Simulation summary

Compound  Symmetry  System  Method  Remark  Result  measured
t-HfO2  -  +2.4% uniaxial strain along [001], other dimensions held  PBEsol  -  axial stress under uniaxial loading (tensile positive) 7.051 GPa  -
CuCl2  -  sheet, +3% uniaxial strain in its plane, at right angles to a shortest lattice vector  PBEsol+U  doubtful: it relaxed to a cell whose proportions differ from the given one's by over 8%  E_vac − E_CBM 6.03 eV  -
TiWC  No. 156  -  PBEsol  -  Debye characteristic temperature from elastic data 485.8 K  -
HfSn2S5Se  No. 156  -  PBE  -  directionally averaged hole effective mass (harmonic mean) 0.564 mₑ  -
MgGeN2  No. 187  -  PBE+D3(BJ)  -  volume per atom 11.1 A^3/atom  -
Ca2SiO4  P-3m1  -  PBEsol  -  ρ_calc 3.169 g/cm^3; average distance from each atom to its closest neighbor 1.801 Å; unit-cell parameter a 5.557 Å; lattice parameter c 6.749 Å; shortest Ca nearest-neighbor distance 2.074 Å  density = 2.96 g/cm³ (α, 1773 K, X-ray powder diffraction), a = 5.526 Å (α, 1773 K, X-ray powder diffraction)
CaVS3  No. 99  no spin  SCAN  doubtful: it includes the strain energy of another functional's geometry  energy relative to the ferromagnetically initialized configuration 266.9 meV per V atom  -
BaSnHf2O6  No. 25  +1.6% biaxial strain in the (001) plane, other dimensions held  GLLB-SC  -  CBM effective mass 0.87 mₑ  -
spinel Y2CdS4  Fd-3m  +0.5% biaxial strain in the (001) plane  LDA  -  calculated band-gap energy 0.77 eV  -
MoN2  No. 194  -  GW (G₀W₀@PBEsol)  -  calculated band-gap energy 1.55 eV  -
alpha-BiB3O6  C2  +0.75% biaxial strain in the (100) plane  PBE  without LO-TO splitting  highest-frequency Γ mode without LO–TO splitting 1439 cm-1  unstrained BiB3O6 (C2): highest zone-centre phonon = 1484 cm⁻¹ (single crystal, 300 K, polarized infrared reflectivity)
NiPb3P4  No. 121  -  PBEsol  -  mean density of states in a window of roughly ±0.2 eV centred on E_F 0.248 states/eV per atom  -